DFT results

ordered Zn0.75Cd0.25S (Amm2) / PBEsol (remark: without LO-TO splitting) / top optical phonon 347 cm⁻¹
KGdTe2 (R-3m), -0.8% uniaxial strain along [0001] / r2SCAN / volume 36 Å³ per atom [expt.: unstrained KGdTe2 (R-3m): volume = 35.66 Å³/atom (diffraction)]
ordered Zr0.5Ti0.5O2 (C2), -1.5% (001) biaxial strain / r2SCAN / longest distance from O to its first shell of neighbours 2.190 Å / strain normal to the (001) plane 1.901 %
Hf3VN4 (P-6m2), in the Hf3NbN4 lattice / PBEsol / resistivity from phonons at 300 K (in the basal plane) 142.0 μΩ cm / resistivity from phonons at 300 K (along c) 46.67 μΩ cm / electron-phonon coupling constant λ 0.813 / electrons' mean free path at 300 K 1.992 nm
CsCl-type KH (Pm-3m), -1.2% (001) biaxial strain / r2SCAN+D4 / static permittivity 9
ordered BaZn0.5Cd0.5Sn (C2/m) / r2SCAN / energy of formation -0.6 eV per atom
Pt7Ni (Fm-3m), -1% (001) biaxial strain / r2SCAN / volume 15 Å³ per atom
ordered Ga0.5Al0.5P (R3m) / PBEsol / lowest optical phonon at the zone centre (negative if imaginary) 68.92 cm⁻¹
ZnTe, +2.4% uniaxial deformation along [001], cell otherwise fixed / PBEsol / energy relative to the unstrained cell 2.653 meV/atom / uniaxial stress, positive in tension 1.686 GPa
CsCaBrCl2 (P4/mbm) / optB88-vdW (remark: doubtful: it includes the strain energy of another functional's geometry) / energy of formation -2.5 eV per atom
Ba2MnZn2As2O2 (I4/mmm), +1% (001) biaxial strain / AM05 / density of states within about 0.2 eV of the Fermi level 0.177 states/eV per atom / spin polarisation near the Fermi level -48.95 % / largest spin moment on one atom 4.216 μB
TaPtAl (I4mm) / PBEsol / bulk modulus 211 GPa
Na3TeF (Pm-3m), +3.6% uniaxial strain along [111] / LDA / energy relative to the unstrained cell 4.075 meV/atom / uniaxial stress, positive in tension 1.978 GPa
IrInS (Pmn2_1) / SOGGA / hole mass (harmonic mean over directions) 0.592 m_e / shear modulus (Hill average) 73.46 GPa / Young's modulus (Hill average) 187.6 GPa / Poisson's ratio (Hill average) 0.277 / longitudinal speed of sound in a polycrystal 4.750 km/s
Al6BAs7 (R3m) / r2SCAN / energy of formation -0.5 eV per atom
YAgS2 (P-42_1m) / HSE12s / mean electron mass 0.54 electron masses
CsLaPbF6 (P3) / r2SCANh / calculated band gap 6.6 eV
Sc6Si2TeSe3 (C2) / r2SCAN+SOC / volume 21 Å³ per atom
K2BaSrSb2 (P-4m2) / SevenNet-l3i5 (machine-learned potential) / energy of formation -0.7 eV per atom
Os2O5 (C2/m) / r2SCAN / lowest optical phonon at the zone centre (negative if imaginary) 141.1 cm⁻¹
ordered TiSi0.75Ge0.25 (Cmmm) / optB88-vdW (remark: doubtful: it includes the strain energy of another functional's geometry) / energy of formation -0.4 eV per atom
In4Co4BiSb3 (P-43m) / PBEsol+DMFT / largest lasting moment of a d shell in the paramagnet 0.168 μB / largest instantaneous moment of a d shell 1.349 μB / mass enhancement of the quasiparticles 1.294
LaTlSSe (P-6m2), on the lattice of YTlSSe / HSE06 / calculated smallest direct gap 2.597 eV
Ta8Si3Ge (P422) / MACE-MPA-0 (machine-learned potential) / energy of formation -0.5 eV per atom
Ba3Al2MoO9 (P-3m1), pressure: 4 GPa / PBEsol / lowest optical phonon at the zone centre (negative if imaginary) 119.8 cm⁻¹
TiNbS (P4/nmm) / rVV10 / volume 17 Å³ per atom
SrSi (R-3m) / PBEsol / resistivity from phonons at 300 K (in the basal plane) 13.55 μΩ cm / resistivity from phonons at 300 K (along c) 127.1 μΩ cm / electron-phonon coupling constant λ 0.411 / electrons' mean free path at 300 K 10.07 nm
Pt3Al (I4/mcm) / optPBE-vdW / energy of formation -0.7 eV per atom [expt.: Pt3Al (P4/mbm): formation enthalpy = -280 kJ/mol (quoted from the de Boer 1988 and Pretorius 1991 compilations)]
Cs4AuCuAs2 (C2/m), -1.5% strain applied along the [100] axis / r2SCAN+rVV10 / volume 34 Å³ per atom
Sr2RuGaO6 (Fm-3m) / SevenNet-0 (machine-learned potential) (remark: not the ground state) / volume 12 Å³ per atom
TaGeSb (P4/nmm) / HISS / volume 19 Å³ per atom
YRuIr (Imma), -1.5% biaxial strain in the (001) plane / r2SCAN (remark: without LO-TO splitting) / top optical phonon 243 cm⁻¹